{"formula": "In4Mn3PdY2", "sg": "P-4m2, tetragonal", "xc": "r2SCAN", "mean atomic volume [Å^3/atom]": 22.2}
{"formula": "SbOBr", "sg": "P4/nmm", "xc": "rev-vdW-DF2", "mean atomic volume [Å^3/atom]": 20.0}
{"formula": "Sn3Ge2Si", "sg": "P3m1", "case": "+0.75% biaxial strain in the (0001) plane", "xc": "PBEsol", "mean atomic volume [Å^3/atom]": 28.4}
{"formula": "AlO6Pb2Ta", "sg": "I4/m, tetragonal", "case": "6 GPa", "xc": "PET-OMAD-S (machine-learned potential)", "mean atomic volume [Å^3/atom]": 11.6}
{"formula": "beta-GaN", "case": "+0.8% uniaxial deformation along [110]", "xc": "PET-OMat-S+D3(BJ) (machine-learned potential)", "mean atomic volume [Å^3/atom]": 11.6, "observed": "unstrained GaN (P63mc): volume 11.52 Å³/atom (diffraction)"}
{"formula": "CoGa3Ge2Sc3", "sg": "P-62m, hexagonal", "case": "-0.75% uniaxial deformation along [1-100]", "xc": "r2SCAN+rVV10", "mean atomic volume [Å^3/atom]": 16.4}
{"formula": "Cs3AuGe4", "sg": "Pmmn", "case": "-0.5% uniaxial strain along [010]", "xc": "r2SCAN", "mean atomic volume [Å^3/atom]": 36.6, "observed": "unstrained Cs3AuGe4 (Pmmn): volume 35.69 Å³/atom (diffraction)"}
{"formula": "Al12CuNi", "sg": "R-3, rhombohedral", "xc": "EAM (force field)", "mean atomic volume [Å^3/atom]": 15.9}
{"formula": "S3Sr", "sg": "Aea2, orthorhombic", "case": "biaxial ε_∥ = -2.4%, (001) plane", "xc": "PBEsol", "mean atomic volume [Å^3/atom]": 23.5}
{"formula": "Ag2Br4KRb5", "sg": "C2/m, monoclinic", "case": "-2.25% uniaxial deformation along [100]", "xc": "r2SCAN", "mean atomic volume [Å^3/atom]": 42.1}
{"formula": "Bi2FeNaO6", "sg": "R3, rhombohedral", "xc": "HSE06", "mean atomic volume [Å^3/atom]": 13.5}
{"formula": "AuO4S", "sg": "I-4, tetragonal", "xc": "rMS-RPBEl", "remark": "doubtful: it relaxed to a cell whose proportions differ from the given one's by over 8%", "mean atomic volume [Å^3/atom]": 15.1, "observed": "AuO4S (Pbca): volume 14.71 Å³/atom (diffraction)"}
{"formula": "MgScAl6", "sg": "P4/mmm", "case": "-0.5% biaxial strain in the (001) plane", "xc": "rev-vdW-DF2", "mean atomic volume [Å^3/atom]": 17.3}
{"formula": "PtS8Sn2Ta", "sg": "P2/m, monoclinic", "case": "biaxial ε_∥ = +0.5%, (001) plane", "xc": "rev-vdW-DF2", "mean atomic volume [Å^3/atom]": 21.4}
{"formula": "Cd3HgS4", "sg": "Pm-3m", "xc": "SevenNet-0 (machine-learned potential)", "mean atomic volume [Å^3/atom]": 21.1}
{"formula": "CS14", "sg": "R-3m, rhombohedral", "xc": "rev-vdW-DF2", "mean atomic volume [Å^3/atom]": 25.0, "observed": "volume 25.30 Å³/atom (diffraction)"}